{"compound": "trigonal Ag3In2", "space_group": "P-3m1, trigonal", "method": "MACE-MPA-0 (machine-learned potential)", "bulk modulus [GPa]": 57}
{"compound": "orthorhombic Mg2PdO4", "space_group": "Cmmm, orthorhombic", "method": "SevenNet-l3i5 (machine-learned potential)", "bulk modulus [GPa]": 97}
{"compound": "monoclinic Ba2Ca2Au4AsP3", "space_group": "Cm, monoclinic", "method": "PBEsol", "bulk modulus [GPa]": 70}
{"compound": "orthorhombic Rb3Br2Cl", "space_group": "Cmcm, orthorhombic", "method": "PBEsol", "bulk modulus [GPa]": 14}
{"compound": "rhombohedral Y2Al2Se", "space_group": "R-3m, rhombohedral", "method": "PET-OMat-S (machine-learned potential)", "bulk modulus [GPa]": 64}
{"compound": "tetragonal InSc2Hf", "space_group": "P4/mmm, tetragonal", "method": "PET-MAD-S 1.6 (machine-learned potential)", "remark": "doubtful: it relaxed to a cell whose proportions differ from the given one's by over 8%", "bulk modulus [GPa]": 63}
{"compound": "Zr2Pd2LiAg", "space_group": "Amm2", "method": "HSE06", "bulk modulus [GPa]": 116}
{"compound": "Ta2WVC2", "space_group": "Pm", "method": "PET-OMat-S (machine-learned potential)", "bulk modulus [GPa]": 246}
{"compound": "hexagonal TiPdP", "space_group": "P-62m, hexagonal", "method": "PET-OMat-S (machine-learned potential)", "bulk modulus [GPa]": 158}
{"compound": "cubic Ni2SnO4", "space_group": "Fd-3m, cubic", "method": "HSE06", "remark": "not the ground state", "bulk modulus [GPa]": 184}
{"compound": "scheelite-type ScVO4", "experimental value": "ScVO4 (zircon, I41/amd): bulk modulus = 178 GPa (300 K, high-pressure powder XRD)", "method": "r²SCAN", "bulk modulus [GPa]": 175}
{"compound": "monoclinic Pt3GeSe4Te4", "space_group": "Cm, monoclinic", "method": "rVV10", "bulk modulus [GPa]": 50}
{"compound": "cubic ordered Zr0.5Ti0.5V2", "space_group": "F-43m, cubic", "method": "PBEsol", "bulk modulus [GPa]": 154}
{"compound": "ZrTiCSe", "space_group": "P-6m2", "method": "PBEsol", "bulk modulus [GPa]": 169}
{"compound": "FrYO2", "space_group": "P63/mmc", "method": "PET-MAD-S 1.6 (machine-learned potential)", "bulk modulus [GPa]": 92}
{"compound": "tetragonal Ru2GeGa", "space_group": "P4/mmm, tetragonal", "method": "PET-OMat-S (machine-learned potential)", "bulk modulus [GPa]": 199}